DFT results

| Crystal | Symmetry | Theory | Result | experiment |
|---|---|---|---|---|
| scheelite-type AgIO$_{4}$ | - | r²SCAN+rVV10 | calculated least direct gap 0.59 eV | - |
| Rb$_{2}$BaF$_{4}$ | I$\bar{4}$2d, No. 122 | DFT (r2SCAN) | calculated least direct gap 7.28 eV | - |
| LiNbS$_{2}$ | R3m, No. 160 | hybrid DFT (HSE06) | calculated least direct gap 1.97 eV | - |
| GaGeSiP | R3m, No. 160 | hybrid DFT (HSE06) | calculated least direct gap 1.67 eV; density 4.01 g/cm³; energy above competing phases 23 meV/atom | - |
| TlAuCl$_{4}$ | C2/c, No. 15 | hybrid DFT (HSE06) | calculated least direct gap 1.92 eV | - |
| KTlTe$_{3}$ | Imm2, No. 44 | hybrid DFT (HSE06) | calculated least direct gap 1.44 eV | - |
| Cs$_{2}$Rb$_{3}$AgSb$_{2}$ | R$\bar{3}$m, No. 166 | hybrid DFT (HSE06) | calculated least direct gap 1.73 eV; calculated band gap with spin-orbit coupling 1.45 eV | - |
| ThHgAsP | R3m | hybrid DFT (HSE06) | calculated least direct gap 1.82 eV; density 6.74 g/cm³ | - |
| LiGa$_{2}$SbO$_{6}$ | R3, No. 146 | hybrid DFT (HSE06) | calculated least direct gap 4.43 eV | - |
| Bi$_{2}$Pd$_{2}$O$_{7}$ | Fd$\bar{3}$m, No. 227 | DFT (r2SCAN) | calculated least direct gap 0.66 eV | - |
| KH$_{4}$ClF$_{4}$ | P4/nbm, No. 125 | hybrid DFT (HSE06) | calculated least direct gap 7.60 eV | - |
| Na3BiS4 | I-43m | DFT (r2SCAN) | calculated least direct gap 1.10 eV | - |
| TiPN$_{3}$ | C2/c, No. 15 | hybrid DFT (HSE06) | calculated least direct gap 2.10 eV | - |
| CdSi(BO$_{3}$)$_{2}$ | R$\bar{3}$, No. 148 | DFT (r2SCAN) | calculated least direct gap 5.23 eV | - |
| NiHfS2 | R3m | hybrid DFT (HSE06) | calculated least direct gap 1.24 eV | - |
| BeBC3N3 | R3m | hybrid DFT (HSE06) | calculated least direct gap 3.39 eV | - |
| Ba$_{2}$CaTaO$_{5}$(OH) | Cm, No. 8 | hybrid DFT (HSE06) | calculated least direct gap 5.69 eV | - |
| Si$_{2}$N$_{2}$ICl | Pc, No. 7 | hybrid DFT (HSE06) | calculated least direct gap 5.01 eV | - |
| BiPtNbO$_{5}$ | Pm, No. 6 | hybrid DFT (HSE06) | calculated least direct gap 3.06 eV | - |
| SrHF | P$\bar{6}$2m, No. 189 | hybrid DFT (HSE06) | calculated least direct gap 4.91 eV | - |
| CaBiO$_{2}$Br | I4mm, No. 107 | hybrid DFT (HSE06) | calculated least direct gap 3.48 eV | - |
| K$_{2}$Hf(BO$_{3}$)$_{2}$ | P$\bar{3}$, No. 147 | hybrid DFT (HSE06) | calculated least direct gap 5.94 eV; calculated band gap with spin-orbit coupling 5.94 eV | - |
| LiZnAlO3 | C2/m | hybrid DFT (HSE06) | calculated least direct gap 5.79 eV; density 4.73 g/cm³ | - |
| NaCa$_{3}$SnSb | Pmn2$_{1}$, No. 31 | DFT (r2SCAN) | calculated least direct gap 0.95 eV | - |
| PtBaH6 | R-3m, rhombohedral | hybrid DFT (HSE06) | calculated least direct gap 3.71 eV | - |
| titanite-type CaAlTaO$_{5}$ | - | hybrid DFT (HSE06) | calculated least direct gap 5.69 eV; density 5.38 g/cm³; energy above competing phases -7 meV/atom | - |
| rock salt TlBr | - | hybrid DFT (HSE06) | calculated least direct gap 2.80 eV | TlBr (Pm-3m): smallest direct gap 3.05 eV (optical) |
| BiBr$_{3}$ | R$\bar{3}$c, No. 167 | HSE06+D3 | calculated least direct gap 2.54 eV; density 5.75 g/cm³; energy above competing phases 23 meV/atom | BiBr3 (P21/c): density 5720 kg/m³ (298 K) |
| Li$_{2}$ZnSnTe$_{4}$ | I$\bar{4}$, No. 82 | hybrid DFT (HSE06) | calculated least direct gap 1.99 eV | - |
| Cu2SiSeS2 | Imm2 | hybrid DFT (HSE06) | calculated least direct gap 1.33 eV | - |
| Cs$_{2}$RbCuS$_{2}$ | C2/c, No. 15 | r²SCAN+rVV10 | calculated least direct gap 2.26 eV | - |
| InHfBr$_{3}$F$_{2}$ | Cm, No. 8 | hybrid DFT (HSE06) | calculated least direct gap 3.54 eV | - |